Within r2SCAN meta-GGA, TaW4Mo3 (Cmmm) is found to have a length of lattice vector a of 3.182 Å, a lattice parameter b of 4.514 Å, a c-axis lattice parameter of 17.93 Å, a mass density of 15.53 g/cm³ and an average nearest-neighbor distance of 2.734 Å. Within DFT (PBE), IrIn2 (Fddd) is found to have a length of lattice vector a of 5.409 Å, a lattice parameter b of 9.958 Å, a c-axis lattice parameter of 18.29 Å, a mass density of 11.38 g/cm³, an average nearest-neighbor distance of 2.764 Å and a shortest Ir–X distance (X in the first shell) of 2.731 Å. Ba2SrTi3O9 (P4/mmm) was studied in DFT (PBE), where its length of lattice vector a equals 3.992 Å, its c-axis lattice parameter equals 11.97 Å, its mass density equals 5.654 g/cm³, its average nearest-neighbor distance equals 2.151 Å, its shortest O–X distance (X in the first shell) equals 1.945 Å and its largest O–ligand distance in the first coordination shell equals 2.025 Å. BaPI (Cc) (+1.2% biaxial strain in the (100) plane) was studied in DFT (PBEsol), where its length of lattice vector a equals 9.967 Å, its lattice parameter b equals 4.992 Å, its c-axis lattice parameter equals 9.526 Å, its mass density equals 4.647 g/cm³, its average nearest-neighbor distance equals 2.850 Å and its shortest Ba–X distance (X in the first shell) equals 3.316 Å. SnGeO2S2 (Cmmm) (at 4 GPa) was studied in DFT (PBE), where its length of lattice vector a equals 6.562 Å, its lattice parameter b equals 8.275 Å, its c-axis lattice parameter equals 3.391 Å, its mass density equals 5.185 g/cm³, its average nearest-neighbor distance equals 2.122 Å and its shortest Ge–X distance (X in the first shell) equals 1.992 Å. BaFCl (P4/nmm) (+0.75% biaxial strain in the (001) plane) was studied in DFT (PBEsol), where its length of lattice vector a equals 4.373 Å, its c-axis lattice parameter equals 7.097 Å, its mass density equals 4.692 g/cm³, its average nearest-neighbor distance equals 2.802 Å, its shortest Ba–X distance (X in the first shell) equals 2.626 Å and its largest Ba–ligand distance in the first coordination shell equals 2.626 Å. Measurements on unstrained BaFCl (tetragonal, P4/nmm) find a density of 4.51 g/cm³ (291 K). Measurements on unstrained BaFCl (E01 type, P4/nmm) find a = 4.38, c = 7.23 Å (X-ray diffraction). 21R-SiC (R3m) (-0.75% uniaxial strain along [0001]) was studied in DFT (PBEsol), where its length of lattice vector a equals 3.083 Å, its c-axis lattice parameter equals 52.50 Å, its mass density equals 3.236 g/cm³, its average nearest-neighbor distance equals 1.881 Å, its shortest C–X distance (X in the first shell) equals 1.879 Å and its largest C–ligand distance in the first coordination shell equals 1.886 Å. As measured, unstrained SiC (21R, R3m) has a = 3.08, c = 52.89 Å. As measured, unstrained SiC (phase not stated) has a density of 3.2 g/cm³ (fibre). Within DFT (PBEsol), magnetite (Fe3O4) is found to have a length of lattice vector a of 8.266 Å, a mass density of 5.445 g/cm³, an average nearest-neighbor distance of 1.905 Å, a shortest O–X distance (X in the first shell) of 1.855 Å and a largest O–ligand distance in the first coordination shell of 2.030 Å. When it is measured, a = 8.39 Å (spinel, 298 K) and the density is 5.2 g/cm³ (magnetite, synthetic). Within r²SCAN+D3(BJ), PI3 (R-3) (at 2 GPa) is found to have a length of lattice vector a of 6.838 Å, a c-axis lattice parameter of 19.98 Å, a mass density of 5.070 g/cm³ and a volume change of -14.87 %. In the lab, PI3 (hexagonal, P63) at ambient pressure shows a density of 4.18 g/cm³ (X-ray density). Within PBE+U, Eu2BN2I (P2_1/m) is found to have a length of lattice vector a of 10.39 Å, a lattice parameter b of 4.178 Å, a c-axis lattice parameter of 13.32 Å and a lattice angle β of the conventional cell of 91.70 deg. When it is measured, a = 10.255, b = 4.159, c = 13.123 Å (X-ray diffraction, on the paper's own axes). Within DFT (PBEsol), AlBiFe2O6 (R3) is found to have a length of lattice vector a of 5.198 Å, a c-axis lattice parameter of 13.86 Å, a mass density of 6.815 g/cm³ and an average nearest-neighbor distance of 1.965 Å. Within DFT (PBE), Mg2GeO4 (P-3m1) (-1% biaxial strain in the (0001) plane) is found to have a length of lattice vector a of 6.005 Å, a c-axis lattice parameter of 5.011 Å, a mass density of 3.931 g/cm³, an average nearest-neighbor distance of 1.866 Å, a shortest Mg–X distance (X in the first shell) of 2.033 Å and a largest Mg–ligand distance in the first coordination shell of 2.210 Å. As measured, unstrained Mg2GeO4 (orthorhombic, Pnma) has a density of 4.02 g/cm³. Within DFT (PBEsol), RhCo11 (Pmm2) (+1.5% biaxial strain in the (100) plane) is found to have a length of lattice vector a of 2.467 Å, a lattice parameter b of 12.16 Å, a c-axis lattice parameter of 4.353 Å, a mass density of 9.555 g/cm³, an average nearest-neighbor distance of 2.450 Å and a shortest Rh–X distance (X in the first shell) of 2.467 Å. HfWO5 (Pmn2_1) (-0.5% uniaxial strain along [100]) was studied in DFT (PBEsol), where its length of lattice vector a equals 3.815 Å, its lattice parameter b equals 3.904 Å, its c-axis lattice parameter equals 13.24 Å, its mass density equals 7.447 g/cm³, its average nearest-neighbor distance equals 1.892 Å and its shortest W–X distance (X in the first shell) equals 1.782 Å. Within r2SCAN meta-GGA, Sc3Si2N3O4 (I-4m2) (at 7.5 GPa) is found to have a length of lattice vector a of 3.465 Å, a c-axis lattice parameter of 18.40 Å, a mass density of 4.465 g/cm³, an average nearest-neighbor distance of 1.898 Å, a shortest Sc–X distance (X in the first shell) of 2.027 Å and a largest Sc–ligand distance in the first coordination shell of 2.673 Å. Within r2SCAN meta-GGA, La2ScAlO6 (I4/m) (at 4 GPa) is found to have a length of lattice vector a of 5.481 Å, a c-axis lattice parameter of 7.845 Å, a mass density of 6.281 g/cm³, an average nearest-neighbor distance of 2.024 Å and a mean bond length between the La site and its 4 nearest neighbours of 2.481 Å. Ni8Ge3Si5 (Pm) (-2.25% biaxial strain in the (001) plane) was studied in DFT (PBEsol), where its length of lattice vector a equals 5.105 Å, its lattice parameter b equals 3.281 Å, its c-axis lattice parameter equals 11.50 Å, its mass density equals 7.138 g/cm³, its average nearest-neighbor distance equals 2.270 Å and its shortest Si–X distance (X in the first shell) equals 2.248 Å. Within DFT (PBE), TiSiC2 (P6_3mc) (+1% biaxial strain in the (0001) plane) is found to have a length of lattice vector a of 3.270 Å, a c-axis lattice parameter of 10.33 Å, a mass density of 3.473 g/cm³, an average nearest-neighbor distance of 1.930 Å, a shortest C–X distance (X in the first shell) of 1.884 Å and a largest C–ligand distance in the first coordination shell of 2.121 Å. cubic AlSb was studied in DFT (PBEsol), where its length of lattice vector a equals 6.160 Å, its mass density equals 4.228 g/cm³, its average nearest-neighbor distance equals 2.667 Å, its shortest Al–X distance (X in the first shell) equals 2.667 Å and its largest Al–ligand distance in the first coordination shell equals 2.667 Å. As measured, it has a = 6.136 Å (sphalerite, 298 K) and a density of 4.26 g/cm³ (cubic, 298 K). Ta3S2 (Aem2) was studied in DFT (PBE), where its length of lattice vector a equals 7.525 Å, its lattice parameter b equals 17.39 Å, its c-axis lattice parameter equals 5.647 Å, its mass density equals 10.91 g/cm³, its average nearest-neighbor distance equals 2.489 Å and its shortest S–X distance (X in the first shell) equals 2.446 Å. Experimentally, it has a = 7.478, b = 17.222, c = 5.605 Å (diffraction, on the paper's own axes). TiTaCo2Al8 (Imm2) was studied in DFT (PBEsol), where its length of lattice vector a equals 4.050 Å, its lattice parameter b equals 6.836 Å, its c-axis lattice parameter equals 12.37 Å, its mass density equals 5.457 g/cm³, its average nearest-neighbor distance equals 2.573 Å and its shortest Ti–X distance (X in the first shell) equals 2.636 Å. Hg2SSe (P3m1) (+2% uniaxial strain along [0001]) was studied in DFT (PBEsol), where its length of lattice vector a equals 4.225 Å, its c-axis lattice parameter equals 7.102 Å, its mass density equals 7.748 g/cm³, its average nearest-neighbor distance equals 2.585 Å, its shortest Se–X distance (X in the first shell) equals 2.647 Å and its largest Se–ligand distance in the first coordination shell equals 2.679 Å. Within DFT (PBE), HfTiO4 (P-4m2) (at 20 GPa) is found to have a length of lattice vector a of 3.422 Å, a c-axis lattice parameter of 4.974 Å, a mass density of 8.276 g/cm³ and an average nearest-neighbor distance of 1.972 Å. Experimentally, HfTiO4 (Pbcn) at ambient pressure has a density of 7.21 g/cm³. CuAu-ordered GaAlAs2 was studied in DFT (PBEsol), where its length of lattice vector a equals 4.013 Å, its c-axis lattice parameter equals 5.667 Å, its mass density equals 4.486 g/cm³ and its average nearest-neighbor distance equals 2.456 Å.